Simulation summary

Compound & Symmetry & Method & Remark & Result & measured \\
\hline
Tc$_{2}$MnB$_{3}$ & Pnma, orthorhombic & r²SCAN & - & maximum local moment m$_{max}$ 2.73 μ_B; magnetization 0.00 T; abs((N_↑ − N_↓)/(N_↑ + N_↓)) at E$_{F}$ 0.0 %; energy of the lowest non-ferromagnetic order relative to the ferromagnetic state -8 meV per magnetic atom & - \\
K3NaFeCl6 & P21/m & r2SCAN+U+rVV10 & the magnetic order is undecided & maximum local moment m$_{max}$ 3.55 μ_B; magnetization 0.11 T & - \\
sodium manganese dioxide & I$\bar{4}$2d, tetragonal & r2SCAN+U & - & maximum local moment m$_{max}$ 3.15 μ_B; magnetization 0.00 T; energy of the lowest non-ferromagnetic order relative to the ferromagnetic state -43.5 meV per magnetic atom & NaMnO2 (C2/m): ordered moment 2.92 μB (for Mn, neutron powder diffraction) \\
Cu$_{2}$MnGeS$_{4}$ & Pmn2$_{1}$, orthorhombic & r²SCAN & - & maximum local moment m$_{max}$ 4.16 μ_B; magnetization 0.00 T; energy of the lowest non-ferromagnetic order relative to the ferromagnetic state -7 meV per magnetic atom & ordered moment 4.3 μB (for Mn, neutron diffraction) \\